At the PBEsol+U level, Mg3SSeTe [Imm2] shows a theoretical electronic band gap of 1.82 eV.
At the DFT-LDA level, Mg2SrS3 [P-3m1] shows an elastic modulus C13 of 45.63 GPa, an elastic modulus C33 of 134.5 GPa, an elastic modulus C44 of 49.31 GPa, a Poisson's ratio (Hill) of 0.251, a polycrystalline longitudinal sound velocity of 6.332 km/s and a transverse elastic wave velocity in the polycrystal of 3.653 km/s.
At the DFT (PBEsol) level, LuCuGe [P6_3mc] shows a K0 of 107 GPa.
At the r²SCAN+D3(BJ) level, ordered Mg0.5Cd0.5O [R3m] shows a CBM effective mass of 0.25 mₑ.
At the r²SCAN+SOC level, InGa4P5 [R3m] shows an E_form of -0.47 eV/atom.
According to HSE06 hybrid DFT, KNa2TlBrCl3 [Pm] (-1.5% biaxial strain in the (001) plane) has a theoretical electronic band gap of 4.41 eV.
At the r2SCAN meta-GGA level, MnP-type PtGe (+1.5% biaxial strain in the (001) plane) shows an a of 5.862 Å, a unit-cell edge length b of 3.773 Å, a c lattice constant of 6.022 Å, a density ρ of 13.35 g/cm³, a mean nearest-neighbour distance of 2.487 Å and a minimum first-shell distance around Pt of 2.487 Å. When PtGe (Pnma) is measured, a = 5.75, b = 3.72, c = 6.11 Å (powder, X-ray diffraction, on the paper's own axes).
According to HSE06 hybrid DFT, InSn [Pmmn] has a theoretical electronic band gap of 0.00 eV. Experimentally, InSn (phase not stated) has a band gap of 0 eV (a metal, no gap).
At the r2SCAN meta-GGA level, HfHgSe2 [R-3m] (on the lattice of HfHgS2) shows a mean nearest-neighbour distance of 2.807 Å and a mean Se-site bond distance (CN = 3) of 2.634 Å.
At the BEEF-vdW level, Ag2ZnGeTe4 [I-42m] shows a near-Fermi-level density of states (DOS, window half-width ≈ 0.2 eV) of 0.150 states/eV per atom.
At the PET-OMAD-S (machine-learned potential) level, MoAs [P-6m2] shows an elastic modulus C44 of 135.8 GPa, a maximum zone-centre vibrational frequency of the computational cell of 288.1 cm^-1, a Poisson's ratio (Hill) of 0.287, a polycrystalline longitudinal sound velocity of 5.854 km/s, a transverse elastic wave velocity in the polycrystal of 3.199 km/s and a Debye temperature from elastic wave velocities of 423.8 K.
According to r2SCAN meta-GGA, Si3Se4 [Pbam] (+0.8% uniaxial strain along [010]) has an a of 8.180 Å, a unit-cell edge length b of 10.76 Å, a c lattice constant of 3.586 Å, a density ρ of 4.210 g/cm³, a mean nearest-neighbour distance of 2.454 Å and a minimum first-shell distance around Si of 2.439 Å.
According to DFT (PBEsol), Ca2AuN [R3m] has a K0 of 62 GPa.
According to DFT (PBEsol), SrPdH6 [R-3m] (-2.25% uniaxial strain along [0001]) has a V/N of 9.8 Å3/atom.
According to DD-RSH-CAM, CdPb2S3 [Immm] (+0.8% biaxial strain in the (001) plane) has a theoretical direct gap Eg,dir of 1.734 eV.
At the DFT (PBEsol) level, YPdAgGe2 [I-4m2] shows a near-Fermi-level density of states (DOS, window half-width ≈ 0.2 eV) of 0.325 states/eV per atom, an isotropic shear modulus μ (Hill approximation) of 43.58 GPa, an E_VRH of 116.1 GPa, an elastic modulus C11 of 157.7 GPa, an elastic modulus C12 of 78.24 GPa and an elastic modulus C13 of 96.96 GPa.
At the DFT (PBEsol) level, Y2Ir2Cu [Immm] shows a near-Fermi-level density of states (DOS, window half-width ≈ 0.2 eV) of 0.609 states/eV per atom, an isotropic shear modulus μ (Hill approximation) of 42.71 GPa, an E_VRH of 116.0 GPa, a Poisson's ratio (Hill) of 0.358, a polycrystalline longitudinal sound velocity of 4.211 km/s and a transverse elastic wave velocity in the polycrystal of 1.978 km/s.
At the HSE06 hybrid DFT level, TiSnPt2S7Te [Cm] shows a theoretical electronic band gap of 0.90 eV.
At the MACE-MPA-0 (machine-learned potential) level, CdHgSSe [R3m] shows a K0 of 43 GPa.
According to HSE06+D3(BJ), HfZrTiTe5S [P1] has a near-Fermi-level density of states (DOS, window half-width ≈ 0.4 eV) of 0.226 states/eV per atom and an enthalpy of mixing ΔH_mix from the R3 end members HfZrTiS6 and HfZrTiTe6 of 15.25 meV per atom.
At the DFT (PBEsol) level, CsMg4PAs2 [P4/mmm] (+1% biaxial strain in the (100) plane) shows an E_strained − E_unstrained of 1.084 meV per atom and an average in-plane stress (tensile positive) of 0.665 GPa.
At the r²SCANh level, antifluorite Mg2Si shows a theoretical direct gap Eg,dir of 2.908 eV. In the lab, it shows a smallest direct gap of 2.17 eV.
According to HSE06 hybrid DFT, BaNi3 [R-3m] (-2% uniaxial strain along [0001]) has a softest optical mode frequency at q = 0 (negative if unstable) of -161.6 cm^-1.
According to r2SCAN meta-GGA, CaPtN [P4_2/mmc] (+4.5% biaxial strain in the (110) plane) has a near-Fermi-level density of states (DOS, window half-width ≈ 0.2 eV) of 0.282 states/eV per atom, an E_strained − E_unstrained of 21.85 meV per atom and an average in-plane stress (tensile positive) of 4.385 GPa.
According to r²SCAN+D4, Ba3ZnO4 [R-3c] has an E_form of -2.54 eV/atom.
At the optB88-vdW level, Cs2HgBr [Cmcm] shows an E_form of -1.17 eV/atom.
According to HSE06 hybrid DFT, hexagonal perovskite Ba5Ta4O15 (+0.8% uniaxial strain along [1-100]) has an a of 5.822 Å, a c lattice constant of 11.84 Å, a density ρ of 7.929 g/cm³, a mean nearest-neighbour distance of 2.090 Å, a minimum first-shell distance around Ta of 1.846 Å and a first-shell Ta bond distance (max.) of 2.085 Å. In experiments on unstrained Ba5Ta4O15 (Ba5Ta4O15 type, P-3m1), a = 5.79, c = 11.75 Å.
According to DFT (PBEsol), CaMg3 [Fm-3m] has a K0 of 32 GPa.
According to DFT (PBEsol), Mg2BeCdS4 [R3m] has a K0 of 64 GPa.
At the CHGNet 0.3.0+D3(BJ) (machine-learned potential) level, SrAl4O7 [C2/c] shows a V/N of 13.2 Å3/atom. Measurements on SrAl4O7 (C2/c) find a volume of 13.03 Å³/atom (diffraction).
According to r2SCAN meta-GGA, K2RbScI6 [R3] has a softest optical mode frequency at q = 0 (negative if unstable) of 29.24 cm^-1.
According to HSE06 hybrid DFT, RbHS [P2_1/m] (-0.75% biaxial strain in the (010) plane) has a theoretical electronic band gap of 4.26 eV.